Simulation summary

HSE06@PBE run on GeS [R3m], (11-20) surface, 5.6 Å film finished: computed electronic band gap = 0.99 eV; vs measured: bulk GeS (orthorhombic layered alpha-GeS, Pnma): band gap = 1.56 eV (300 K, optical absorption)
HSE06 run on MgPb2S3(001) surface [Immm], slab thickness = 12.2 Å finished: EA = 3.07 eV
r2SCAN run on CoPd3Se6 [R-3] finished: volume per atom = 19.7 Å3/atom
MACE-MPA-0 (machine-learned potential) run on HfTaVSi6 [P2], substitutional scandium on the tantalum site (Sc(Ta)), 1 of 4 replaced finished: substitution energy = 0.37 eV
HSE06 run on LaScAl2 [Fm-3m] finished: density of electronic states g(E) within roughly 0.4 eV on either side of the Fermi level = 0.345 states/eV per atom
r2SCAN run on PbSnS2 [R-3m], substitutional copper on the tin site (CuSn), 12.5% Cu substitution finished: cell parameter a = 4.172 angstrom, c lattice constant = 40.57 angstrom, mean dopant–neighbour distance over the 6 closest atoms = 2.671 angstrom, relative variation of the volume per atom = -0.425 %
HSE06 run on LaNiSb [P6_3/mmc], substitutional silicon on the antimony site (SiSb), 1 of 8 replaced finished: substitution energy = 0.91 eV
PET-OMat-S (machine-learned potential) run on Cu2ZnSiSSe3(010) surface [Cm], slab thickness = 15.4 Å finished: surface energy per unit area = 0.43 J/m^2
N12-SX run on PtPd2Te3Se3 [R3] finished: computed electronic band gap = 0.00 eV
HSE06 run on Au4Ag5InSn2 [P3m1], neutral Au vacancy (site 1 of 4), 48-atom cell, from the pure elements (remark: doubtful: it includes the strain energy of another functional's geometry) finished: formation energy = 0.74 eV
PBEsol run on BaVNiAsP [C222_1] finished: volume per atom = 19.5 Å3/atom
PET-OMat-S (machine-learned potential) run on Ti5Rh4Pt [P4/mmm] finished: incompressibility = 184 GPa
HSE06+D3 run on Si2SSe3 [Cm], I substituting for Se (site 1 of 3), 1 in 24 finished: cell parameter a = 11.93 angstrom, b-axis length = 5.789 angstrom, c lattice constant = 5.781 angstrom, mean dopant–neighbour distance over the 2 closest atoms = 2.677 angstrom, relative variation of the volume per atom = 1.293 %
r2SCAN run on HfZrPt2AlBi [I-4] finished: theoretical density = 11.67 g/cm3, ⟨dNN⟩ = 2.670 angstrom, cell parameter a = 6.347 angstrom, c lattice constant = 12.66 angstrom, mean bond length at the Zr site for 10-fold coordination = 3.006 angstrom, mean bond length at the Hf site for 10-fold coordination = 2.997 angstrom
HSE06 run on CaTiO3 [Imma], As substituting for O (4-fold site), 1 in 24 finished: substitution energy = 8.59 eV
r2SCAN run on La2NTe [P4/nmm], (001) surface, 9.3 Å film finished: work function Φ = 1.57 eV